Sr2ZrPbO6 (space group P4/mmm) by GGA-PBE => volumetric mass density 6.285 g/cm3, nearest-neighbor distance averaged over all atoms 2.268 Å, lattice constant a 4.230 Å, c-axis lattice parameter 8.413 Å, ⟨d_NN⟩ (Zr site, 6-fold coordination) 2.095 Å
Sc2BAl3N6 (space group Cm) by PBE0 => computed E_g (direct) 3.980 eV
RuNiGe4 (space group R-3m), +2% biaxial strain in the (10-10) plane by r²SCAN => volume per atom 16.3 Å^3/atom
Sc3Si6N11 (space group P4bm) by GFN1-xTB (tight binding) => volume per atom 12.1 Å^3/atom
WMo (space group R3), +1% uniaxial strain along [1-100] by PET-OMat-S (machine-learned potential) => volume per atom 16.3 Å^3/atom
GeSe, sheet by GGA-PBE => average in-plane Young's modulus Y_2D 31.09 N/m
CsCl-type ScAg by CHGNet 0.3.0 (machine-learned potential) => Voigt–Reuss–Hill shear modulus 5.51 GPa, Hill Young's modulus E_H 16.05 GPa, elastic stiffness c11 65.44 GPa, elastic stiffness c12 62.46 GPa, elastic stiffness c44 12.12 GPa, Hill-averaged Poisson ratio 0.458
Ge2SeTe (space group Pmn21), +3.38% shear strain between [001] and [010] by rev-vdW-DF2 (remark: doubtful: the cells may differ in a second way, such as a distortion that only some of them made, so their differences needn't come from the stated change) => total energy per atom referenced to zero strain 0.576 meV/atom, σ_shear 0.178 GPa
TiSiO4 (space group Cmmm), +1% biaxial strain in the (001) plane, other dimensions held by rigid-ion Morse (force field) => lowest optical-branch frequency at the BZ center (negative for an imaginary mode) -39.52 cm^-1
Hg2OI (space group C2/c) by LDA => computed E_g (direct) 0.996 eV
HfTi3Nb2N6 (space group P3m1), at 2 GPa by r²SCAN => volume per atom 10.2 Å^3/atom
wurtzite InN (space group P63mc), +1% biaxial strain in the (0001) plane by PBE+D3 => volume per atom 16.4 Å^3/atom; vs measured: unstrained InN (P63mc): volume = 15.39 Å³/atom (diffraction)
CrVO4 (space group P-421m), +2.4% biaxial strain in the (100) plane, other dimensions held by PBEsol+U => magnetic moment 0.50 μ_B/atom
Ni3TeO6 (space group R3), -2% biaxial strain in the (0001) plane by r²SCAN => lattice constant a 4.995 Å, c-axis lattice parameter 14.02 Å, volumetric mass density 6.571 g/cm3, nearest-neighbor distance averaged over all atoms 1.956 Å, min. Te–1NN distance 1.917 Å, distance from Te to its farthest first-shell neighbor 1.965 Å; vs measured: unstrained Ni3TeO6 (trigonal (rhombohedral lattice), corundum-related, R3): a = 5.11, c = 13.74 Å (300 K, hexagonal setting, X-ray diffraction)
WReS2Te2 (space group P-6m2) by PBE+D3(BJ) => electronic density of states near the Fermi level (within about 0.2 eV) 0.385 states/eV per atom
Sn2GeSeTe2 (space group P-3m1), +1.6% biaxial strain in the (0001) plane by GGA-PBE => average in-plane normal stress (+ tensile, − compressive) 0.965 GPa
InAlB2N4 (space group P3m1) by SevenNet-0 (machine-learned potential) => elastic stiffness c44 59.99 GPa, Hill-averaged Poisson ratio 0.401, aggregate compressional wave velocity V_P 6.851 km s⁻¹, transverse acoustic velocity v_T in polycrystalline form 2.789 km s⁻¹, θ_D^el 446.1 K
Na2Mn2PAs (space group P4mm), spins alternating (110) planes by r²SCAN (remark: doubtful: it includes the strain energy of another functional's geometry) => energy referenced to the solution from a ferromagnetic initial guess -363.2 meV per Mn atom
PtSeTe (space group P-3m1), P-3m1 order with 50% unlike pairs by r2SCAN+D3(BJ) => lattice constant a 3.903 Å, c-axis lattice parameter 10.20 Å, volumetric mass density 9.912 g/cm3, nearest-neighbor distance averaged over all atoms 2.613 Å
Mo6AgS8 Chevrel phase, +1.5% uniaxial strain along [1-100] by PET-MAD-S 1.6 (machine-learned potential) => volume per atom 18.8 Å^3/atom
AgTlTe2 (space group I-4m2) by GGA-PBEsol (remark: doubtful) => electronic density of states near the Fermi level (within about 0.2 eV) 0.357 states/eV per atom
CuGaSe2 (space group P63/mmc), +1.5% biaxial strain in the (0001) plane by GGA-PBEsol (remark: doubtful: the gap is so narrow that the bands may be crossed or inverted) => computed electronic band gap 0.05 eV; vs measured: unstrained CuGaSe2 (chalcopyrite): band gap = 1.7 eV (approximate)
Si3C (space group R3m), -3% uniaxial strain along [0001], other dimensions held by Tersoff (force field) => lowest optical-branch frequency at the BZ center (negative for an imaginary mode) 227.6 cm^-1
Ti3CrGaAl11 (space group P4mm) by GGA-PBE => magnetic moment 0.12 μ_B/atom
GeSiO4 (space group P63mc) by r²SCAN => electron band mass 0.51 m₀
HAlO2 (space group Pmn21) by GGA-PBE (remark: doubtful) => directional harmonic mean hole mass ⟨1/m_h*⟩⁻¹ 1.162 m₀
Sr2TiRuO6 (space group P4/mmm), +3% biaxial strain in the (001) plane, other dimensions held by PET-OMat-S (machine-learned potential) => total energy per atom referenced to zero strain 25.16 meV/atom, average in-plane normal stress (+ tensile, − compressive) 10.06 GPa
GeBiSbTe4 (space group R-3m) by r2SCAN+rVV10 => volume per atom 31.8 Å^3/atom
Ru2NiAl3 (space group Pmmm), +1.5% uniaxial strain along [100] by GGA-PBE => electronic density of states near the Fermi level (within about 0.4 eV) 0.367 states/eV per atom, total energy per atom referenced to zero strain 2.208 meV/atom, uniaxial normal stress (compression negative) 3.509 GPa
Cs2SBrF6 (space group Fm-3m) by GGA-PBEsol => electronic density of states near the Fermi level (within about 0.2 eV) 0.398 states/eV per atom
In3GaP2As2 (space group Cm), +0.5% uniaxial strain along [010] by r²SCAN => distance from In to its farthest first-shell neighbor 2.644 Å, ⟨ε_⊥⟩ -0.131 %
rock-salt RbCl by HSE06@PBE => computed electronic band gap 6.23 eV; vs measured: band gap = 8.2 eV (rocksalt, 80 K, direct, Γ15(3/2)-Γ1 interband threshold, optical absorption)